Crystal & Symmetry & Case & Theory & Result & expt. \\
\hline
Hf2Sn2N & P-3m1, #164 & - & a learned potential, which relaxed it where DFT didn't & volume, as a learned potential alone relaxes it 19.50 Å³ per atom; formation energy, as a learned potential alone relaxes it -0.799 eV per atom; energy above rivals, as a learned potential alone relaxes it 199 meV per atom & - \\
CaAcTeI3 & P2_1/m, #11 & - & r2SCAN+rVV10 & density 5.41 g/cm³; energy above competing phases 27 meV/atom; cohesive energy 4.00 eV/atom & - \\
Ba2ScSbO6 & Fm-3m, #225 & (210) surface & DFT (r2SCAN) & surface energy 1.4 J/m² & - \\
YIr2Si2 & P4/nmm & - & DFT (PBEsol) & volume 16 Å³ per atom & volume = 16.12 Å³/atom (293 K, diffraction) \\
ZnBeO2 & Pna2_1, #33 & - & DFT (r2SCAN) & formation energy -2.3 eV per atom & - \\
Sr2CaTeO6 & R-3, #148 & - & DFT (r2SCAN) & volume 14 Å³ per atom & Sr2CaTeO6 (P21/c): volume = 13.91 Å³/atom (diffraction) \\
KYO2 & R-3m, #166 & - & DFT (r2SCAN) & volume 16 Å³ per atom & - \\
Si: the Si(001) surface with 3 N and 2 H added, structure 6e6f18 & - & - & DFT (r2SCAN) & energy from the start -2.97 eV & - \\